DFT (PBEsol) gives tetragonal BaSrTi$_2$O$_6$ [P4mm] (remark: doubtful) a hole mass (harmonic mean over directions) of 1.181 m_e.
As measured, unstrained SiC (3C, F-43m) has a smallest direct gap of 6.0 eV (298 K). HSE06@PBE predicts that 4H-SiC [P6$_3$mc] ((0001) plane strained biaxially by +4.5%) has a theoretical smallest direct gap of 4.085 eV.
DFT (PBE) predicts that CrRu3Si4 [R3] has a theoretical band gap of 0.0 eV.
r2SCAN meta-GGA predicts that orthorhombic NbWMo$_2$ [Cmm2] ([100] axis strained uniaxially by +1.5%) has a density of states within about 0.2 eV of the Fermi level of 0.456 states/eV per atom and a mean Fermi velocity of 7.094 10⁵ m/s.
DFT (PBE) predicts that tetragonal LuYSc$_2$O$_6$ [P4/mmm] (remark: doubtful) has a hole mass (harmonic mean over directions) of 0.649 m_e.
DFT (PBEsol) predicts that rhombohedral In$_2$Al$_3$As$_4$Sb [R3m] ([11$\bar{2}$0] axis strained uniaxially by +0.8%) has a theoretical smallest direct gap of 0.237 eV.
Experimentally, KTaO3 (Pm-3m) has a band gap of 3.5 eV (powder, diffuse reflectance). DFT (PBEsol) gives KTaO3 [Pm-3m] a theoretical band gap of 2.1 eV.
rVV10 gives NbMo2WSe8 [Pmm2] (-0.75% biaxial strain in the (010) plane) a theoretical band gap of 0.0 eV.
HSE06@PBE gives orthorhombic HfF$_2$I$_2$ [Cmmm] (external pressure of 1.5 GPa) a theoretical smallest direct gap of 2.866 eV.
AM05 predicts that alpha-CsCl ((001) plane strained biaxially by -0.75%) has an energy relative to the unstrained cell of 0.491 meV/atom and a mean in-plane stress, positive in tension of -0.306 GPa.
rigid-ion Morse (force field) predicts that orthorhombic CaZn$_3$O$_4$ [Amm2] has a lowest optical phonon at the zone centre (negative if imaginary) of 40.83 cm⁻¹.
Experimentally, MgSnN2 (alloy, Fm-3m) has a band gap of 2.3 eV. revPBE predicts that tetragonal MgSnN$_2$ [P$\bar{4}$m2] has a theoretical band gap of 0.8 eV.
WC gives a sheet of Bi$_2$S$_3$ a mean electron effective mass of 0.15 electron masses.
DFT (PBE) gives orthorhombic Ba$_3$Mn$_4$Hg$_6$In [Immm] a formation energy of 0.0 eV per atom.
In experiments on FeTaO4 (P42/mnm), the ordered moment is 2.96 μB (for Fe, 77 K). HSE06 hybrid DFT predicts that monoclinic FeTaO$_4$ [P2$_1$/c] (remark: not the ground state) has a largest spin moment on one atom of 4.260 μB.
In the lab, CaTiO3 (Pnma) shows a volume of 11.17 Å³/atom (298 K, diffraction). PET-OMat-S (machine-learned potential) gives orthorhombic CaTiO$_3$ [Amm2] a volume of 12 Å³ per atom.
Measurements on unstrained Ba2SrIrO6 (R-3m) find a volume of 15.63 Å³/atom (298 K, diffraction). DFT (PBEsol) gives Ba2SrIrO6 [Fm-3m] (-3% uniaxial strain along [001]) (remark: not the ground state) a volume of 15 Å³ per atom.
PET-MAD-S 1.6 (machine-learned potential) predicts that Ge3Si2C7 [Cm] (remark: without LO-TO splitting) has a highest zone-center phonon frequency of 1134 cm⁻¹.
DFT (PBEsol) predicts that monoclinic InGa$_2$AlO$_6$ [Cm] ((001) plane strained biaxially by -1.6%) has a longest distance from Al to its first shell of neighbours of 1.797 Å and a strain normal to the (001) plane of 1.075 %.
Experimentally, unstrained Te (crystalline tellurium, P3121) has a highest zone-centre phonon of 142 cm⁻¹ (Raman scattering). DFT-LDA predicts that t-Te ((0001) plane strained biaxially by +3%) (remark: without LO-TO splitting) has a highest zone-center phonon frequency of 128 cm⁻¹.
DFT (PBE) predicts that orthorhombic TaNbAsP [Imm2] ((001) plane strained biaxially by +0.75%) has a mean Fermi velocity of 3.420 10⁵ m/s, an energy relative to the unstrained cell of 1.882 meV/atom and a mean in-plane stress, positive in tension of 2.532 GPa.
Experiment gives BaTiO3 (tetragonal, P4mm) at ambient pressure a smallest direct gap of 3.05 eV (single crystal, 298 K, from k^2 extrapolation, optical absorption edge). rSCAN predicts that BaTiO3 [Amm2] (at 2.5 GPa) has a theoretical smallest direct gap of 2.669 eV.
DFT (PBEsol) predicts that cubic TiSiO$_4$ [F$\bar{4}$3m] has a formation energy of -2.9 eV per atom.
DFT (PBE) predicts that grattarolaite (Fe$_3$PO$_7$) ((0001) plane strained biaxially by -1.2%) (remark: not the ground state; doubtful) has a mean electron effective mass of 2.62 electron masses.